Computed values

ilmenite-type ZnSiO3 (space group R-3) / r2SCAN, of the electrons alone, at long wavelengths / refractive index: 1.881 / birefringence: 0.025 [experiment: ZnSiO3 (amorphous): refractive index 1.65 (at 589 nm)]
tetragonal AgZn2InTe4 (space group I-42m, tetragonal) / DD-r2SCANH with spin-orbit coupling / excess of the least direct gap over the band gap by DD-r2SCANH: 0.00 eV
rhombohedral rubidium germyl (RbGeH3) (space group R3m, rhombohedral) / r2SCAN meta-GGA / computed least direct gap: 2.39 eV
orthorhombic TiGeSi (space group Cmcm, orthorhombic) / r2SCAN meta-GGA / logarithmic mean energy of the phonons that couple: 27.1 meV / product of λ and the phonons' mean square energy in r2SCAN: 183 meV²
cadmium metagermanate ilmenite (space group R-3, rhombohedral) / HSE06 hybrid DFT / computed band gap: 3.19 eV
hexagonal YPd3H (space group P6_3/mmc, hexagonal) / r2SCAN meta-GGA / resistivity at 300 K of a square wire 8 nm wide in r2SCAN: 9.5 μΩ cm
orthorhombic LuHf2Ru3Si3 (space group Ima2, orthorhombic) / r2SCAN+rVV10 / formation energy: -0.98 eV/atom
AgInP2Se6 (space group R3) / HSE06 hybrid DFT / computed least direct gap: 1.80 eV
orthorhombic ThSn2 (space group Cmcm, orthorhombic), element: Sn / PBEsol, harmonic / lowest optical phonon at Γ (negative if imaginary) by PBEsol: 65 cm⁻¹ / highest phonon at Γ without the LO shift by PBEsol: 158 cm⁻¹ / lowest phonon among the waves that double the cell (negative if imaginary) by PBEsol: 40 cm⁻¹ / most imaginary phonon (negative, or 0 if there is none) by PBEsol: 0 cm⁻¹ / top of the phonon spectrum by PBEsol: 159 cm⁻¹ / mean phonon frequency by PBEsol: 102 cm⁻¹
NbBe2B2 (space group I4/mmm) / PBEsol, quasi-harmonic to first order / mean linear thermal expansion at 300 K by PBEsol: 7.0 10⁻⁶/K / mean linear thermal expansion from 300 to 1000 K by PBEsol: 9.4 10⁻⁶/K / mean Grüneisen parameter at 300 K by PBEsol: 1.43 / thermal pressure coefficient at 300 K by PBEsol: 4.50 MPa/K / thermal expansion along a at 300 K by PBEsol: 7.5 10⁻⁶/K / thermal expansion along b at 300 K by PBEsol: 7.5 10⁻⁶/K
tetragonal WPt (space group P4/mmm, tetragonal) / r2SCAN meta-GGA / density: 20.60 g/cm³ / energy above competing phases: 99 meV/atom / cohesive energy: 6.98 eV/atom / states at Fermi level: 0.67 per eV per atom
tetragonal Pd5PbSi (space group P4/mmm, tetragonal) / DFT (PBEsol) / resistivity at 300 K: 13.4 μΩ cm
monoclinic indium digermanate / a calculation of effective masses (r2SCAN on HSE06's structure, without spin-orbit coupling) / hole mass in the lightest direction: 1.53 mₑ / hole mass in the heaviest direction: 7.94 mₑ / holes' distance to the next band at their edge: 0.38 eV / electrons' least distance to the next band, among the states near their edge: 4.47 eV / holes' least distance to the next band, among the states near their edge: 0.02 eV
rutile germanium(IV) oxide (space group P4_2/mnm, tetragonal) / HSE06 hybrid DFT / formation energy: -1.70 eV/atom [experiment: formation enthalpy -580.1 kJ/mol, or -2.004 eV/atom (298.15 K)]
hexagonal Sr7H12Br2 (space group P-6, hexagonal) / r2SCAN meta-GGA / formation energy: -0.94 eV/atom
orthorhombic ThTe2Se (space group Cmcm, orthorhombic) / r2SCAN+rVV10, from the optical spectrum / plasma energy of the free electrons: 5.28 eV
tetragonal Sc2RhIr (space group P4/mmm, tetragonal) / r2SCAN meta-GGA / density: 9.66 g/cm³ / energy above competing phases: 11 meV/atom / cohesive energy: 6.26 eV/atom / states at Fermi level: 0.25 per eV per atom
LiSrHS (space group P4/nmm) / r2SCAN meta-GGA / formation energy: -1.44 eV/atom
orthorhombic mercury(II) chromate (HgCrO4) (space group Cmcm, orthorhombic) / r2SCAN meta-GGA / volume: 15.0 Å³/atom
KCaP (space group P4/nmm) / r2SCAN meta-GGA / density: 1.95 g/cm³
β-Na2ThF6 / r2SCAN+rVV10 / magnetic moment: 0.00 μB/atom
rhombohedral RbCd(NO2)3 (space group R3, rhombohedral) / HSE06 hybrid DFT / computed band gap: 4.19 eV
tetragonal HoZnBiO (space group P4/nmm, tetragonal), temperature: 300, doping: 20 / r2SCAN meta-GGA (remark: 4f levels left out) / conductivity mass with 10²⁰ electrons per cm³ at 300 K: 0.88 mₑ / complexity factor with 10²⁰ electrons per cm³ at 300 K: 1.9 / conductivity mass with 10²⁰ holes per cm³ at 300 K: 0.37 mₑ / complexity factor with 10²⁰ holes per cm³ at 300 K: 1.2 / two-signed Seebeck coefficient at 300 K: 0 μV/K
triclinic KBa2NbS4F2 (space group P-1, triclinic) / r2SCAN meta-GGA / electronic permittivity by r2SCAN: 3.56